Task: estimate the r2SCAN+SOC result for RuIrGeSi (P4mm).
Answer: volume 13.5 Å3/atom

Task: estimate the PBEsol result for YNbO4 (P2/c) (+1.2% [100] uniaxial strain).
Answer: volume 12.1 Å3/atom
Measurements on unstrained YNbO4 (C2/c) find a volume of 12.36 Å³/atom (diffraction).

Task: estimate the optB88-vdW result for In4N2PAs (I-42m).
Answer: volume 21.4 Å3/atom

Task: estimate the SevenNet-0 (machine-learned potential) result for Y2ZnTiO6 (R-3).
Answer: C44 39.28 GPa, Hill-averaged Poisson ratio 0.329, isotropic aggregate VP 5.803 km s⁻¹, S-wave velocity of the polycrystalline material 2.932 km s⁻¹ and Debye temperature (elastic) 426.9 K

Q: What does PET-OMAD-S (machine-learned potential) give for ordered Ba0.5Ca0.5SnTe2 (P2/m)?
A: The VRH shear modulus G is 22.35 GPa, the Hill Young's modulus EH is 56.73 GPa, the Hill-averaged Poisson ratio is 0.269, the isotropic aggregate VP is 3.553 km s⁻¹, the S-wave velocity of the polycrystalline material is 1.997 km s⁻¹ and the Debye temperature (elastic) is 203.7 K.

Q: What does PBEsol give for Hf2SnSe4Te2 (P3m1) (with the lattice vectors of Hf2TiSe4Te2)?
A: The calculated bandgap energy is 0.00 eV.

Q: What does DD-RSH-CAM give for ordered Sc0.25Ga0.5Al0.25N (Amm2) (+0.75% [100] uniaxial strain)?
A: The calculated bandgap energy is 3.95 eV.

Task: estimate the PET-MAD-S 1.6 (machine-learned potential) result for Fr2ZnTe2 (Ibam) (remark: without LO-TO splitting).
Answer: highest optical phonon frequency at Γ 181 cm-1

Task: estimate the r2SCAN result for RaTe2 (C2/c).
Answer: electron band mass 0.16 mₑ

Q: What does optB88-vdW+U give for ilmenite-type MnNiO3 (R-3) (-3% biaxial strain in the (0001) plane, other dimensions held)?
A: The net spin moment is 0.20 μ_B/atom.
Experiment gives unstrained MnNiO3 (R-3) a saturation moment per atom of 0.152 μB (0 K).

Q: What does PBEsol give for V2MoZn (Immm)?
A: The density of electronic states g(E) within roughly 0.4 eV on either side of the Fermi level is 0.942 states/eV per atom and the highest phonon frequency at q = 0 for the cell used in the calculation is 288.8 cm-1.

Q: What does LDA give for Al2GaB2P5 (Cm) (+4.5% uniaxial strain along [010], other dimensions held)?
A: The strain energy Es is 18.91 meV/atom and the uniaxial stress σ (positive in tension) is 8.000 GPa.

Task: estimate the rev-vdW-DF2 result for In4Al2P3Sb3 (P3m1) (remark: doubtful: it includes the strain energy of another functional's geometry).
Answer: ΔEf -0.15 eV atom⁻¹

Q: What does r2SCAN give for CsLiCdO2 (C2/m)?
A: The lattice parameter along the a axis is 11.53 Å, the cell parameter along the b axis is 3.682 Å, the lattice constant c is 8.384 Å, the density ρ is 5.414 g/cm3, the mean nearest-neighbour distance is 2.253 Å and the β (conventional cell) is 101.5 degrees.

Task: estimate the MN15-L result for TiNbCuAl3 (R3m).
Answer: density of electronic states g(E) within roughly 0.2 eV on either side of the Fermi level 0.564 states/eV per atom

Q: What does PBEsol give for Ba3Au2Hg2As4 (P-3m1)?
A: The K0 is 56 GPa.

Q: What does HSE06 give for Cs2NaAlBr6 (Fm-3m)?
A: The calculated direct gap Eg,dir is 3.804 eV, the VRH shear modulus G is 9.90 GPa, the Hill Young's modulus EH is 24.92 GPa, the C11 is 30.90 GPa, the C12 is 10.45 GPa and the C44 is 9.68 GPa.

Task: estimate the PBEsol result for LiF2H (P6_3/mmc).
Answer: lowest Γ-point phonon frequency excluding acoustic modes (imaginary reported as negative) 48.08 cm-1, average high-frequency dielectric constant 1.941, directionally averaged long-wavelength refractive index 1.393 and optical anisotropy Δn (ne − no) 0.100
Experiment gives LiF2H (R-3m) a refractive index of 1.408 (at 589 nm, greatest principal value).

Q: What does LDA give for Ba2SrLaO4 (C2/m)?
A: The density of electronic states g(E) within roughly 0.4 eV on either side of the Fermi level is 0.234 states/eV per atom.

Task: estimate the SevenNet-l3i5 (machine-learned potential) result for Y3LuCo4 (Cm).
Answer: volume 19.7 Å3/atom

Q: What does r2SCAN give for NaCaBi (F-43m)?
A: The ΔEf is -0.83 eV atom⁻¹.

Task: estimate the r2SCAN result for BaCu2GeSe4 (I222).
Answer: first-shell Ge bond distance (max.) 2.380 Å

Q: What does rev-vdW-DF2 give for PtSi (Pm-3m)?
A: The density of electronic states g(E) within roughly 0.2 eV on either side of the Fermi level is 0.348 states/eV per atom and the avg. Fermi velocity vF is 9.804 10⁵ m/s.

Task: estimate the PET-MAD-S 1.6 (machine-learned potential) result for TiNbMoP3 (R3).
Answer: volume 15.1 Å3/atom